Calculated properties

crystal, space group, system, functional, remark, result, experiment
zinc-blende ZnS, -, -, RPBE, -, theoretical smallest direct gap 2.053 eV, "band gap = 3.8 eV (sphalerite, p-type)"
trigonal AlBN₂, "P3m1, no. 156", (101̄0) in-plane biaxial strain of +1.2%, GGA-PBE, -, "energy relative to the unstrained cell 3.752 meV/atom; mean in-plane stress, positive in tension 6.123 GPa", -
diamond-cubic Ge, Fd-3m, at 3 GPa, PET-OMAD-S (machine-learned potential), -, bulk modulus 77 GPa, "Ge (diamond structure, Fd-3m) at ambient pressure: bulk modulus = 77 GPa (single crystal)"
zinc-blende ZnSe, -, -, LDA (VWN), -, theoretical smallest direct gap 1.115 eV, "band gap = 2.67 eV (300 K, direct)"
NiAs-type SnPt, "P6₃/mmc, no. 194", -, GGA-PBEsol, -, density of states within about 0.2 eV of the Fermi level 0.366 states/eV per atom; mean Fermi velocity 9.672 10⁵ m/s; shear modulus (Hill average) 47.68 GPa; Young's modulus (Hill average) 129.1 GPa; elastic constant C11 186.5 GPa; elastic constant C12 136.3 GPa, -
antiperovskite Sr3NSb, Pm-3m, -, mBJ, -, theoretical band gap 0.8 eV, "band gap = 1.15 eV (powder, diffuse reflectance)"
hexagonal TaTiN₂, "P6̄m2, no. 187", with the lattice vectors of HfTaN₂, r²SCAN, "doubtful: the k-mesh, or the interpolation on it, may be too coarse", resistivity at 300 K 78 μΩ cm, -
cubic MoNb, "Pm3̄m, no. 221", superlattice with 1/1 periodicity, GGA-PBEsol, doubtful, resistivity at 300 K 4 μΩ cm, -
LaPO4, I41/amd, -, mBJ, -, theoretical smallest direct gap 5.066 eV, LaPO4 (P21/c): band gap = 8.7 eV
hexagonal HfB₂, "P6/mmm, no. 191", with the lattice vectors of AlB₂, r²SCAN, -, "density of states within about 0.2 eV of the Fermi level 0.085 states/eV per atom; Drude plasma energy (mean over directions) 5.191 eV; Drude plasma energy (in the basal plane) 5.302 eV; Drude plasma energy (along c) 4.962 eV; resistivity times mean free path, ρλ (mean over directions) 20.41 10⁻¹⁶ Ω m²; resistivity times mean free path, ρλ (in the basal plane) 19.47 10⁻¹⁶ Ω m²", -
TiVB2, P4/mmm, -, GGA-PBE, -, density of states within about 0.2 eV of the Fermi level 0.379 states/eV per atom; mean Fermi velocity 5.922 10⁵ m/s, -
scheelite-type MoPbO₄, -, -, GGA-PBEsol, -, electron effective mass 0.96 m_e, -
akimotoite (MgSiO₃), "R3̄, no. 148", -, HSEsol, -, theoretical smallest direct gap 8.043 eV, "MgSiO3 (enstatite, Pbca): band gap = 8.8 eV (300 K, normal-incidence specular reflectance)"
rhombohedral NaNCO, "R3m, no. 160", (112̄0) in-plane biaxial strain of -1%, r²SCAN, -, "energy relative to the unstrained cell 0.859 meV/atom; mean in-plane stress, positive in tension -0.768 GPa", -
tetragonal HfSiO, "P4/nmm, no. 129", -, PET-OMAD-S (machine-learned potential), -, volume 13 Å³/atom, -
trigonal NbHfCN, "P3m1, no. 156", -, SevenNet-l3i5 (machine-learned potential), -, shear modulus (Hill average) 133.8 GPa; Young's modulus (Hill average) 348.6 GPa; elastic constant C11 470.8 GPa; elastic constant C12 206.2 GPa; elastic constant C13 195.8 GPa; elastic constant C33 521.8 GPa, -